Q: What does HSE06@PBE give for a KCsS(110) slab (F$\bar{4}$3m) (8.2 Å thick)?
A: The calculated lowest direct bandgap is 2.620 eV.

Q: What does HSE06@PBE give for a trirutile magnesium tantalate(001) slab (18.5 Å thick)?
A: The calculated lowest direct bandgap is 4.714 eV.
Measurements on bulk MgTa2O6 (P42/mnm) find a band gap of 4.28 eV (absorption edge in optical transmission).

Task: estimate the HSE06@PBE result for a GaInPAs(010) slab (Pm) (18.3 Å thick).
Answer: calculated lowest direct bandgap 1.609 eV

Task: estimate the HSE03 result for a ScYN$_2$(110) slab (P4/mmm) (7.1 Å thick).
Answer: calculated lowest direct bandgap 0.948 eV

Task: estimate the HSE06@PBE result for a sheet of CdI2-type tin(IV) selenide (thickness of 2 layers).
Answer: calculated lowest direct bandgap 1.652 eV
When bulk SnSe2 (CdI2 type, P-3m1) is measured, the smallest direct gap is 1.97 eV (single crystal, 77 K, allowed direct transitions, optical absorption edge).

Task: estimate the GGA-PBEsol result for the (100) surface of AlTaO4 (C2/m) (17.4 Å film).
Answer: calculated lowest direct bandgap 3.831 eV

Q: What does optB86b-vdW give for Bi2Te3 (R-3m)?
A: The calculated lowest direct bandgap is 0.226 eV.
As measured, Bi2Te3 (R-3m) has a smallest direct gap of 0.18 eV.

Task: estimate the HSE03 result for a sheet of Sc2Ge2S5 (P-3m1) (1 layer).
Answer: calculated lowest direct bandgap 1.355 eV

Task: estimate the r2SCAN+rVV10 result for a MoHfN$_2$O$_2$(001) slab (C2/m) (13.0 Å thick).
Answer: calculated lowest direct bandgap 1.575 eV

Task: estimate the GGA-PBE result for a rock-salt aluminum nitride(001) slab (4.0 Å thick).
Answer: calculated lowest direct bandgap 3.123 eV
As measured, AlN (F-43m) has a smallest direct gap of 5.93 eV (film, spectroscopic ellipsometry).

Q: What does HSE06@PBE give for the (010) surface of Ga2AlAsSb2 (Imm2) (8.6 Å film)?
A: The calculated lowest direct bandgap is 1.421 eV.

Task: estimate the HSE06@PBE result for a LaSi$_2$TaO$_8$(100) slab (I$\bar{4}$m2) (10.3 Å thick).
Answer: calculated lowest direct bandgap 5.012 eV

Task: estimate the vdW-DF-C09 result for tetragonal strontium hafnate (I4/mcm).
Answer: calculated lowest direct bandgap 4.131 eV
When SrHfO3 (Pnma) is measured, the band gap is 6.1 eV (film, spectroscopic ellipsometry).

Q: What does GLLB-SC give for a (10-10) film of Sc2GaN3 (about 8 Å thick ({211} on the underlying cubic axes), with Y for the outermost Sc)?
A: The calculated lowest direct bandgap is 2.649 eV.

Task: estimate the r2SCAN+D3(BJ) result for 24H-cadmium(II) iodide.
Answer: calculated lowest direct bandgap 2.844 eV
As measured, CdI2 (P63mc) has a smallest direct gap of 3.8 eV (at an unstated temperature, by optical reflectivity, on a single crystal).

Q: What does HSE06+D3(BJ) give for BVO (P4/nbm)?
A: The calculated lowest direct bandgap is 2.351 eV.

Q: What does HSE06@PBE give for a SnGe$_2$STe$_2$(010) slab (Cm) (8.4 Å thick)?
A: The calculated lowest direct bandgap is 1.391 eV.

Task: estimate the DFT-LDA result for a hexagonal cadmium telluride(11$\bar{2}$0) slab (11.5 Å thick).
Answer: calculated lowest direct bandgap 1.327 eV
Experiment gives CdTe (P63mc) a band gap of 1.47 eV (film, UV-Vis absorption).

Task: estimate the HSEsol result for GST124 (R3m).
Answer: calculated lowest direct bandgap 0.436 eV

Q: What does HSEsol give for a hafnia(010) slab (Pca2$_1$) (10.0 Å thick)?
A: The calculated lowest direct bandgap is 5.115 eV.
In the lab, bulk HfO2 (phase not stated) shows a smallest direct gap of 5.9 eV.

Q: What does HSE06 hybrid DFT give for a TiSiC$_2$(11$\bar{2}$0) slab (P3m1) (4.8 Å thick)?
A: The calculated lowest direct bandgap is 0.819 eV.

Task: estimate the PBE+D3(BJ) result for a sheet of 1T-hafnium disulphide (thickness of 5 layers).
Answer: calculated lowest direct bandgap 1.845 eV

Q: What does GGA-PBEsol give for ZrOSe (P2$_1$3)?
A: The calculated lowest direct bandgap is 2.524 eV.

Task: estimate the GGA-PBE result for a Ti$_2$N$_2$O(010) slab (Cc) (10.3 Å thick).
Answer: calculated lowest direct bandgap 1.716 eV

Q: What does GGA-PBEsol give for a (110) film of indium(III) antimonide (about 12 Å thick, with arsenic in place of the outermost antimony)?
A: The calculated lowest direct bandgap is 0.439 eV.

Task: estimate the PBEsol+D3(BJ) result for Sb$_3$GaSeS$_3$Te$_2$ (Cm).
Answer: calculated lowest direct bandgap 0.531 eV

Task: estimate the LDA (VWN) result for a sheet of CdCl2 (R-3m) (1 layer).
Answer: calculated lowest direct bandgap 3.686 eV
As measured, bulk CdCl2 (R-3m) has a band gap of 6.4 eV (single crystal, near-normal-incidence reflectance).

Q: What does HSEsol give for an YKC$_4$(010) slab (C2/m) (9.7 Å thick)?
A: The calculated lowest direct bandgap is 3.556 eV.

Task: estimate the GGA-PBEsol result for a SnGeO$_4$(001) slab (P$\bar{4}$2$_1$m) (6.1 Å thick).
Answer: calculated lowest direct bandgap 1.399 eV

Task: estimate the PBE0@PBE result for a Ca$_4$SiGe(101) slab (P4/mmm) (8.2 Å thick).
Answer: calculated lowest direct bandgap 2.026 eV

Q: What does GGA-PBE give for a rock-salt strontia(001) slab (Fm$\bar{3}$m) (7.7 Å thick)?
A: The calculated lowest direct bandgap is 2.599 eV.
As measured, bulk SrO (NaCl type, Fm-3m) has a smallest direct gap of 5.79 eV (single crystal, 2 K, direct gap at X point).

Task: estimate the PBE+D3(BJ) result for a sheet of Cd$_3$ZnSe$_4$ (I$\bar{4}$2m) (thickness of 3 layers).
Answer: calculated lowest direct bandgap 1.164 eV